Simulation summary

At the r²SCAN level, trigonal CsNO2 (space group P3121) shows a volume of 20.1 Å³ per atom.
According to r²SCAN, CaMnSb2 (space group P4/nmm) has a volume of 26.1 Å³ per atom.
At the optB86b-vdW level, (PO2I2)(P2I5) (space group P1) shows a volume of 37.1 Å³ per atom.
At the r²SCAN level, rhombohedral CaAl2ThO6 (space group R32) shows a volume of 10.4 Å³ per atom.
At the r²SCAN level, ZrTi3H4 (space group Fm-3m) shows a volume of 10.7 Å³ per atom.
According to PBE, chalcopyrite ZnGeP2 (space group I-42d) has a volume of 20.5 Å³ per atom. Experimentally, it has a volume of 20.05 Å³/atom (diffraction).
According to PBE, hexagonal YCo2 (space group P63/mmc) has a volume of 15.5 Å³ per atom. In the lab, YCo2 (Fd-3m) shows a volume of 15.65 Å³/atom (diffraction).
At the r²SCAN level, MnFeIr4 (space group P4mm) shows a volume of 13.7 Å³ per atom.